## Ti2FeCoSi (P4/nmm)
DFT (r2SCAN) results
formation energy per atom: -0.27 eV per atom

## SnMoSe5 (tin molybdenum selenide) (No. 5)
r2SCAN+rVV10 results
formation energy per atom: -0.41 eV per atom

## Ta2Bi2O (tantalum bismuth oxide) (No. 1)
r2SCAN+rVV10 results
formation energy per atom: -0.78 eV per atom

## AlPO4 (No. 84)
DFT (r2SCAN) results
formation energy per atom: -2.55 eV per atom
lab value: AlPO4 (phase not stated): formation enthalpy = -1733 kJ/mol (298 K)

## KFeMoO5 (potassium iron molybdenum oxide) (No. 52)
DFT (r2SCAN) results
formation energy per atom: -2.02 eV per atom

## NiTe7O15 (P1)
HSE06+D3 results
formation energy per atom: -0.95 eV per atom

## KTl8ScTe6 (potassium thallium scandium telluride) (No. 87)
r2SCAN+rVV10 results
formation energy per atom: -0.62 eV per atom

## CaAl2ThO6 (Pmn21)
DFT (r2SCAN) results
formation energy per atom: -3.56 eV per atom

## Ba3SrO3 (barium strontium oxide) (No. 12)
DFT (r2SCAN) results
formation energy per atom: -2.38 eV per atom

## InGeSb (No. 143)
r2SCAN+rVV10 results
formation energy per atom: -0.09 eV per atom

## NiTi2NbN5 (nickel titanium niobium nitride) (No. 63)
DFT (r2SCAN) results
formation energy per atom: -1.11 eV per atom

## MnAl4 intermetallic (No. 63)
DFT (r2SCAN) results
formation energy per atom: -0.15 eV per atom
lab value: MnAl4 (P63/mmc): formation enthalpy = -108.4 kJ/mol